First-principles data

| crystal | symmetry | case | functional | remark | result | expt. |
|---|---|---|---|---|---|---|
| trigonal Na2SrMnP2O8 | P-3m1 | - | SevenNet-l3i5 (machine-learned potential) | - | bulk modulus 76 GPa | - |
| orthorhombic cesium lead bromide | - | -1.6% [010] uniaxial strain | rSCAN | - | median energy of the optical transitions 6.363 eV | - |
| orthorhombic RhCu2Al4 | Cmmm | -1% equibiaxial strain in (001) | r2SCAN | - | lattice constant a 6.017 Å; lattice constant b 8.012 Å; lattice constant c 4.085 Å; density 5.699 g/cm³; mean distance to the nearest neighbour 2.504 Å; shortest distance from Cu to its first shell of neighbours 2.503 Å | - |
| tetragonal MnPt2Cd | P4/mmm | - | HISS | - | net magnetic moment 0.00 μB/atom | - |
| trigonal BaBiSbO6 | P312 | - | PBEsol | - | elastic constant C33 90.17 GPa; elastic constant C44 31.59 GPa; Poisson's ratio (Hill average) 0.315; longitudinal speed of sound in a polycrystal 4.556 km/s; transverse speed of sound in a polycrystal 2.366 km/s; elastic Debye temperature 309.5 K | - |
| beta′-molybdenum trioxide | P21/c | at 4.5 GPa | r2SCAN | - | volume 12.1 Å³/atom | MoO3 (P21/c) at ambient pressure: volume 13.34 Å³/atom (diffraction) |
| Ga5B3N7Sb | P3m1 | - | r2SCAN+rVV10 | - | density 5.715 g/cm³; mean distance to the nearest neighbour 1.780 Å; lattice constant a 2.948 Å; lattice constant c 23.20 Å; mean distance from the Sb site to its first shell of neighbours 2.657 Å | - |
| trigonal ZrS2O6 | P-3m1 | - | SevenNet-l3i5+D3(BJ) (machine-learned potential) | - | volume 15.7 Å³/atom | - |
| monoclinic NiPd5In4 | C2/m | - | PET-OMat-S (machine-learned potential) | - | bulk modulus 96 GPa | - |
| orthorhombic Hf2TiCrN4 | Pmm2 | -1.6% equibiaxial strain in (100) | r2SCAN | - | net magnetic moment 0.29 μB/atom | - |
| rhombohedral Ba3MnO4 | R-3c | - | rigid-ion Morse (force field) | doubtful: it relaxed to a cell whose proportions differ from the given one's by over 8% | bulk modulus 57 GPa | - |
| RbCrSe2 | R-3m | - | r2SCAN | - | volume 24.8 Å³/atom | - |
| cubic Sr2HfFeO6 | Fm-3m | - | PBEsol+SOC | - | density of states within about 0.2 eV of the Fermi level 0.361 states/eV per atom; largest spin moment on one atom 1.656 μB; largest orbital moment on one atom, in size 0.056 μB | - |
| FrAg3S2 | P-3m1 | - | HSE06 | - | formation energy -0.52 eV/atom | - |
| In3Al2As2Sb3 | R3m | on the lattice of In3Al2P2Sb3 | r2SCAN | - | theoretical smallest direct gap 0.180 eV | - |
| monoclinic Y2FeCoGe4 | C2 | +0.75% equibiaxial strain in (001) | r2SCAN | - | longest distance from Fe to its first shell of neighbours 2.378 Å; strain normal to the (001) plane -0.924 % | - |
| monoclinic ordered Cs1.5Rb0.25K0.25AuP | Cm | - | PBEsol | - | mean electron effective mass 0.38 m_e | - |
| tetragonal WPd3Cu2 | P4/mmm | -1% equibiaxial strain in (001) | PET-OMAD-S (machine-learned potential) | - | volume 13.6 Å³/atom | - |
| NiGaF6 | R-3 | no spin | r2SCAN | doubtful: it includes the strain energy of another functional's geometry | energy relative to the ferromagnetic start 556.9 meV per Ni atom | - |
| orthorhombic lithium orthotantalate | Pmma | - | PBEsol | - | theoretical band gap 1.33 eV | Li3TaO4 (alloy, Fm-3m): band gap 4.65 eV |
| hexagonal SrAgZn | P-62m | - | HSE06 | - | density of states within about 0.2 eV of the Fermi level 0.544 states/eV per atom | - |
| tetragonal V5Ru2Fe | I4/mmm | - | PBEsol | - | density of states within about 0.2 eV of the Fermi level 0.857 states/eV per atom | - |
| monoclinic C18H14N2S4 | P21/c | +1% biaxial strain in (100), no Poisson relaxation | vdW-DF-C09 | doubtful | mean electron effective mass 4.02 m_e | - |
| orthorhombic Ni5Ge | Cmme | in the ferromagnetic phase | r2SCAN | - | density of states within about 0.4 eV of the Fermi level 1.031 states/eV per atom; spin polarisation near the Fermi level -49.28 %; largest spin moment on one atom 0.545 μB | - |
| Rb2Li2HfTe4 | C2/m | - | r2SCAN | doubtful | mean electron effective mass 0.39 m_e | - |
| Au3AgSn3 | Cm | -0.5% biaxial strain in the (100) plane | PBEsol | - | density of states within about 0.2 eV of the Fermi level 0.362 states/eV per atom; energy relative to the unstrained cell 0.323 meV/atom; mean in-plane stress, positive in tension -0.434 GPa | - |
| trigonal ordered In1.5Al1.5NAs2 | P3m1 | - | optB88-vdW | - | formation energy -0.19 eV/atom | - |
| Sc2Fe2CSn2 | C2/m | spins ferromagnetic | LAK | - | density of states within about 0.4 eV of the Fermi level 0.373 states/eV per atom; spin polarisation near the Fermi level -13.46 %; largest spin moment on one atom 2.860 μB | - |
| orthorhombic SnSTe | I212121 | - | HSE06 | - | theoretical band gap 1.79 eV | - |
| trigonal Co2O | P-31m | - | MS0 | doubtful: it includes the strain energy of another functional's geometry | formation energy -0.48 eV/atom | - |
| chalcopyrite CdSnAs2 | I-42d | +1% uniaxial strain along [100] | r2SCAN | - | theoretical band gap 0.00 eV | unstrained CdSnAs2 (chalcopyrite, I-42d): band gap 0.26 eV (0 K) |
| Mn3CdO4 | R-3m | - | PBEsol | - | largest spin moment on one atom 4.072 μB | - |